[PBE] CoFe₃ [P4/mmm, tetragonal], (001) in-plane biaxial strain of -1.5%: magnetic moment per atom = 2.25 μB per atom [observed: unstrained Fe0.75Co0.25 (alloy, Im-3m): saturation moment per atom = 2.45 μB (magnetization)]
[PET-OMat-S+D3(BJ) (machine-learned potential)] Sc2In2AlN5 [R3m] (remark: without LO-TO splitting): highest-frequency Γ mode without LO–TO splitting = 661 cm^-1
[PBEsol+U] BaPbZr₂O₆ [Pmm2, orthorhombic] (remark: doubtful): hole effective mass (harmonic mean over directions) = 1.692 m_e
[PBE] NaCl-type SnSe, (001) in-plane biaxial strain of -2%: V/N = 26.7 Å³/atom [observed: unstrained SnSe (Fm-3m): volume = 27.27 Å³/atom (diffraction)]
[r²SCAN+rVV10] TaWSe₄, 2D form: DOS within ~0.2 eV of E_F = 0.441 states/eV per atom
[PBE+D3(BJ)] Bi₂Te [P-3m1, trigonal]: density = 9.003 g/cm³, mean nearest-neighbor separation = 3.113 Å, length of lattice vector a = 4.368 Å, unit-cell parameter c = 24.36 Å, average distance from the Te site to its first coordination shell = 3.223 Å
[PBE] Sm6Co2Al [Immm]: length of lattice vector a = 9.464 Å, lattice constant b = 9.777 Å, unit-cell parameter c = 10.12 Å
[MACE-MPA-0 (machine-learned potential)] Mg₂ZnS₃ [P3m1, trigonal]: V/N = 22.2 Å³/atom
[PBEsol] LuPb2AsO6 [P4/mmm], at 15 GPa: V/N = 12.3 Å³/atom
[PBE] EuBaHfTiO6 [F-43m], -3% biaxial strain in the (001) plane: V/N = 12.9 Å³/atom
[GFN1-xTB (tight binding)] GeSi₂N₄ [Pm, monoclinic], +0.5% [100] uniaxial strain: V/N = 11.8 Å³/atom
[PBE] CsYOS [Pmm2, orthorhombic]: density = 3.665 g/cm³, mean nearest-neighbor separation = 2.502 Å, length of lattice vector a = 3.795 Å, lattice constant b = 4.428 Å, unit-cell parameter c = 7.274 Å, mean Y-site bond distance (CN = 2) = 2.173 Å
[PBE+rVV10L] CdZnTe₂ [R3m, rhombohedral], (0001) in-plane biaxial strain of +1%: hole effective mass (harmonic mean over directions) = 0.155 m_e
[r²SCAN] Al₆NP₃Sb₂ [P3m1, trigonal], at 4.5 GPa: DOS within ~0.4 eV of E_F = 0.091 states/eV per atom
[r²SCAN] Zr₄In₂BO [P-3m1, trigonal], in the unit cell of Ti₄In₂BO: density of states at the Fermi level = 0.466 states/eV per atom
[PBEsol] SrLa [R-3m, rhombohedral]: density = 4.582 g/cm³, mean nearest-neighbor separation = 3.818 Å, length of lattice vector a = 3.818 Å, unit-cell parameter c = 19.52 Å, shortest interatomic distance involving La = 3.818 Å
[r²SCAN] MnCo₂ [P-3m1, trigonal], +2% strain along the [1-100] axis, no transverse cell relaxation: DOS within ~0.2 eV of E_F = 1.546 states/eV per atom, avg. Fermi velocity v_F = 2.853 10⁵ m/s
[PBE+D3(BJ)] RbLiO8Br2 [R3m]: m_e* = 1.03 m_e
[LAK] HgZnSe₂ [P3m1, trigonal]: calculated band gap = 0.37 eV
[HSE06@PBE] In₃GaSe₃S, 2D form, isotropic in-plane strain of +1.5%: CBM depth below vacuum = 4.21 eV
[r²SCAN+D3(BJ)] SnWS₃Se [P3m1, trigonal], (0001) in-plane biaxial strain of +2%: out-of-plane strain ε_⊥ for the (0001) orientation = -0.790 %
[PBE] MnFeNi₆ [P4/mmm, tetragonal]: length of lattice vector a = 3.559 Å, unit-cell parameter c = 7.110 Å, density = 8.538 g/cm³, mean nearest-neighbor separation = 2.500 Å, distance from manganese to the closest atom in its first coordination shell = 2.516 Å, longest Mn–X distance (X = first-shell neighbor) = 2.536 Å
[TPSS] WTaS₂Se₂ [P3m1, trigonal] (remark: doubtful: it includes the strain energy of another functional's geometry): E_form = -0.77 eV atom⁻¹
[PET-OMat-S (machine-learned potential)] Pt₂Cu₃ [R-3m, rhombohedral]: compression modulus = 181 GPa
[PBE0@PBE] InGaS₂ [P-6m2, hexagonal], in the unit cell of InGaSe₂: calculated band gap = 1.91 eV
[PBEsol] PdPt₃SiGe₃ [Pm, monoclinic], (010) in-plane biaxial strain of +0.8%: longest Pd–X distance (X = first-shell neighbor) = 3.025 Å, out-of-plane strain ε_⊥ for the (010) orientation = -0.971 %
[PET-OMat-S (machine-learned potential)] La2TiGaO6 [P4/mmm]: elastic stiffness coefficient c44 = 57.47 GPa, ν_VRH = 0.316, polycrystalline longitudinal sound velocity = 6.390 km s⁻¹, transverse acoustic velocity v_T in polycrystalline form = 3.317 km s⁻¹, θ_D from elastic constants = 479.7 K
[revPBE] PbSnO₃ [R32, rhombohedral]: calculated band gap = 1.23 eV [observed: PbSnO3 (Fd-3m): band gap = 2.8 eV (powder, UV-vis diffuse reflectance)]
[HSEsol] Sc2SeTe2, sheet: calculated band gap = 1.41 eV
[PBEsol] Nb₅CN₄ [R-3m, rhombohedral], at 5 GPa: V/N = 10.5 Å³/atom
[r²SCAN] InGa₂AlO₆ [R3, rhombohedral], -3% [1-100] uniaxial strain: calculated band gap = 3.04 eV
[SevenNet-l3i5 (machine-learned potential)] BaCdN₂C₂S₂Cl₂ [Pm, monoclinic]: V/N = 25.6 Å³/atom